{"compound": "Mg6SeS5", "space_group": "C2/m", "method": "DFT-r2SCAN", "elastic constant (C46) [GPa]": -3.2}
{"compound": "Ni7Pd5", "space_group": "C2/m", "method": "DFT-r2SCAN", "nearest neighbours (Ni–Ni) [Å]": 2.50, "nearest neighbours (Ni–Pd) [Å]": 2.54}
{"compound": "YHf2N3", "space_group": "P-3m1", "method": "DFT-r2SCAN", "absorption of a small sphere in water (400 to 700 nm) [μm²/μm³]": 59, "absorption of a small sphere in water (700 to 1350 nm) [μm²/μm³]": 1.3}
{"compound": "L12 Pt3Ag", "space_group": "Pm-3m", "method": "DFT-r2SCAN", "states at the Fermi level [per eV per atom]": 0.81}
{"compound": "InZr2P3O12", "space_group": "R-3c", "method": "r2SCAN shifted to the HSE06 gap", "refractive index at long wavelengths": 1.77, "electronic permittivity": 3.13, "refractive index at 589 nm": 1.80, "birefringence at long wavelengths": 0.031, "birefringence at 589 nm": 0.031, "Abbe number": 33}
{"compound": "C16H14N2O2", "space_group": "P-1", "method": "r2SCAN+rVV10", "volume [Å³/atom]": 8.9}
{"compound": "Al2Zr", "space_group": "P63/mmc", "method": "DFT-r2SCAN", "mean Bader basin volume (Zr) [Å³]": 17.5, "mean Bader basin volume (Al) [Å³]": 17.6}
{"compound": "In9Mg2Ca", "space_group": "P4/mmm", "method": "DFT-r2SCAN", "interband ε2 (0.5 eV)": 158, "interband ε2 (0.75 eV)": 111, "interband ε2 (1 eV)": 81, "interband ε2 (1.25 eV)": 50, "interband ε2 (1.5 eV)": 32, "interband ε2 (2 eV)": 14}
{"compound": "FeCoSr2O6", "space_group": "I4/mmm", "experiment": "SrFe0.5Co0.5O3 (alloy, Pm-3m): saturation moment per atom = 0.6 μB", "method": "r2SCAN+U", "magnetisation [T]": 0.72, "spin polarisation at Fermi level [%]": 65}
{"compound": "Sc6GeSe3S2", "space_group": "C2/m", "method": "DFT-r2SCAN", "mean Bader basin volume (Sc) [Å³]": 11.2, "mean Bader basin volume (Ge) [Å³]": 29.4, "mean Bader basin volume (Se) [Å³]": 29.2, "mean Bader basin volume (S) [Å³]": 25.5}
{"compound": "AuLaTeS", "space_group": "Pbcm", "method": "r2SCAN+rVV10", "mean Bader basin volume (La) [Å³]": 21.6, "mean Bader basin volume (Au) [Å³]": 23.8, "mean Bader basin volume (Te) [Å³]": 29.3, "mean Bader basin volume (S) [Å³]": 25.8}
{"compound": "KHC4O4Cl2", "space_group": "P1", "method": "DFT-r2SCAN", "distance to the next valence band [eV]": 0.13}
{"compound": "IrLaPH", "space_group": "P4/nmm", "method": "DFT-r2SCAN", "states at Fermi level with spin-orbit coupling [per eV per atom]": 0.18, "cohesive energy with spin-orbit coupling [eV/atom]": 5.03}
{"compound": "double perovskite NbFeSr2O6", "space_group": "I4/m", "experiment": "NbFeSr2O6 (cubic double perovskite, Fm-3m): band gap = 2.06 eV", "method": "r2SCAN+U", "theoretical band gap [eV]": 2.62}
{"compound": "EuCsO2", "space_group": "P63/mmc", "method": "DFT-r2SCAN", "nearest neighbours (Eu–O) [Å]": 2.38, "nearest neighbours (Cs–O) [Å]": 3.09}
{"compound": "PdNaF4", "space_group": "P21/c", "method": "DFT-r2SCAN", "mean electron mass [m_e]": 2.20}
{"compound": "SiH2", "space_group": "P21/m", "method": "r2SCAN+rVV10", "distance to the next valence band [eV]": 0.15}
{"compound": "Zn2Rh2SrB", "space_group": "P4/mmm", "method": "DFT-r2SCAN", "elastic constant (C11) [GPa]": 278, "elastic constant (C12) [GPa]": 71.9, "elastic constant (C13) [GPa]": 45.1, "elastic constant (C33) [GPa]": 156, "elastic constant (C44) [GPa]": 50.8, "elastic constant (C66) [GPa]": 70.1}
{"compound": "Cr2Co3Zn", "space_group": "P4/mmm", "method": "DFT-r2SCAN", "states at the Fermi level per eV per atom of its element (Cr 3d)": 0.94, "states at the Fermi level per eV per atom of its element (Co 3d)": 0.43, "states at the Fermi level per eV per atom of its element (Zn 3d)": 0.021}
{"compound": "Rb2K2O(NO2)2", "space_group": "Immm", "method": "DFT-r2SCAN", "density [g/cm³]": 2.61}
{"compound": "Ag2SrSiSe2S2", "space_group": "C2", "method": "r2SCAN shifted to the HSE06 gap", "refractive index at 589 nm (at 29° from a)": 2.50, "refractive index at 589 nm (at 12° from c)": 2.68, "refractive index at 589 nm (along b)": 2.73}
{"compound": "AlMnMgS4", "space_group": "Imma", "method": "DFT-r2SCAN", "electrons per atom (filled shells, Mn 3d)": 5.2, "band centre from the Fermi level (filled shells, Mn 3d) [eV]": -3.62, "electrons per atom (filled shells, Al 3p)": 1.7, "electrons per atom (filled shells, S 3p)": 4.9, "band centre from the Fermi level (filled shells, S 3p) [eV]": -3.40}
{"compound": "MnCu2K2Te4", "space_group": "C2/m", "method": "r2SCAN+rVV10", "volume [Å³/atom]": 27.1}
{"compound": "Y3Mg4", "space_group": "P63/m", "method": "DFT-r2SCAN", "plasma frequency [eV]": 1.97, "rms Fermi velocity [×10⁵ m/s]": 2.24, "resistivity times mean free path [×10⁻¹⁶ Ω m²]": 31.7, "lowest plasma frequency [eV]": 1.94, "highest plasma frequency [eV]": 2.03, "resistivity times mean free path along best axis [×10⁻¹⁶ Ω m²]": 28.7}
{"compound": "C6H12Br2N4NiO2", "space_group": "P21/c", "method": "r2SCAN+rVV10", "electron density of states mass [m_e]": 12, "effective density of conduction states at 300 K [per cm³]": 1.1e+21, "distance to the next conduction band of its spin [eV]": 0.83, "hole mass [m_e]": 30, "hole density of states mass [m_e]": 15, "effective density of valence states at 300 K [per cm³]": 1.4e+21}
{"compound": "CoPtAl2", "space_group": "Fm-3m", "method": "DFT-r2SCAN", "shear modulus [GPa]": 90.2, "Young's modulus [GPa]": 232, "Poisson ratio": 0.29, "density [g/cm³]": 9.70, "hydrostatic bulk modulus [GPa]": 183, "universal anisotropy index": 0.72}
{"compound": "BaFeAl3", "space_group": "Pm-3m", "method": "DFT-r2SCAN", "wavelength (dip in reflectance) [nm]": 460, "reflectance (dip in reflectance) [%]": 45}
{"compound": "YMg2Ni2", "space_group": "I4/mmm", "method": "DFT-r2SCAN", "unscreened plasma energy of free electrons [eV]": 4.97, "least unscreened plasma energy over polarisations [eV]": 4.78, "lowest plasmon [eV]": 11.23, "plasmonic quality −ε1/ε2 at 633 nm": 0.49, "sunlight absorbed by an opaque piece [%]": 33, "daylight through a 10 nm film [%]": 25}
{"compound": "CuZnP2O7", "space_group": "C2", "method": "DFT-HSE06", "theoretical band gap [eV]": 3.96}
{"compound": "In3PtRh2La3", "space_group": "P-62m", "method": "DFT-r2SCAN", "states at Fermi level with spin-orbit coupling [per eV per atom]": 0.57}
{"compound": "BaMnC2O6", "space_group": "R-3", "method": "r2SCAN+U", "quadrupole coupling size (Mn) [MHz]": 1.43, "highest NQR line (Mn) [MHz]": 0.430, "field gradient Vzz (C) [×10²¹ V/m²]": 2.94, "field gradient's asymmetry (C)": 0.00, "field gradient Vzz (O) [×10²¹ V/m²]": -12.3, "field gradient's asymmetry (O)": 0.99}
{"compound": "Pu3InK4O12", "space_group": "P-1", "method": "r2SCAN+U", "net moment [μB/atom]": 0.00}